{"formula": "ordered Hg₀.₅Zn₀.₅Se", "sg": "Cm", "xc": "DFT-HSE06", "volume per atom [A^3/atom]": 26}
{"formula": "HfNbInC", "sg": "P-3m1", "xc": "DFT-r2SCAN", "volume per atom [A^3/atom]": 17}
{"formula": "BaCaZn2Sn2", "sg": "Imm2", "xc": "PET-OMat-S (machine-learned potential)", "volume per atom [A^3/atom]": 29}
{"formula": "BaRuPF", "sg": "P4/nmm", "xc": "DFT-PBEsol", "volume per atom [A^3/atom]": 19}
{"formula": "BaAgO₂", "sg": "Cmmm", "xc": "vdW-DF", "volume per atom [A^3/atom]": 18}
{"formula": "IrRhNi₂", "sg": "I-4m2", "xc": "SevenNet-0 (machine-learned potential)", "volume per atom [A^3/atom]": 13}
{"formula": "ordered In₀.₅Ga₀.₅S₀.₂₅Se₀.₇₅", "sg": "Pm", "xc": "PBEsol+D3(BJ)", "volume per atom [A^3/atom]": 25}
{"formula": "NiAs-type NiTe", "sg": "P63/mmc", "xc": "HISS", "volume per atom [A^3/atom]": 18, "experimental value": "volume 18.15 Å³/atom (diffraction)"}
{"formula": "U₃Fe₂PtGa₃", "sg": "P-6", "xc": "DFT-r2SCAN", "remark": "doubtful: the cell isn't fully relaxed", "volume per atom [A^3/atom]": 18}
{"formula": "ordered Cd₀.₇₅Zn₀.₂₅Te₀.₅Se₀.₅", "sg": "C2", "xc": "DFT-PBEsol", "volume per atom [A^3/atom]": 29}
{"formula": "TiSe", "sg": "P-6m2", "xc": "DFT-PBEsol", "volume per atom [A^3/atom]": 16, "experimental value": "TiSe (P63/mmc): volume 17.06 Å³/atom (diffraction)"}
{"formula": "gamma-CuI", "sg": "F-43m", "xc": "DFT-PBEsol", "volume per atom [A^3/atom]": 26, "experimental value": "volume 29.08 Å³/atom (diffraction)"}
{"formula": "Fe2Pd2Ni5", "sg": "C2/m", "xc": "r²SCAN+rVV10", "volume per atom [A^3/atom]": 12}
{"formula": "Au8Zn2Sn", "sg": "C2/m", "xc": "DFT-PBEsol", "volume per atom [A^3/atom]": 17}
{"formula": "TiPt₂Ga", "sg": "P6₃/mmc", "xc": "PET-OMat-S (machine-learned potential)", "volume per atom [A^3/atom]": 16}
{"formula": "PbCdSn2Te4", "sg": "Pmmm", "xc": "DFT-r2SCAN", "volume per atom [A^3/atom]": 32}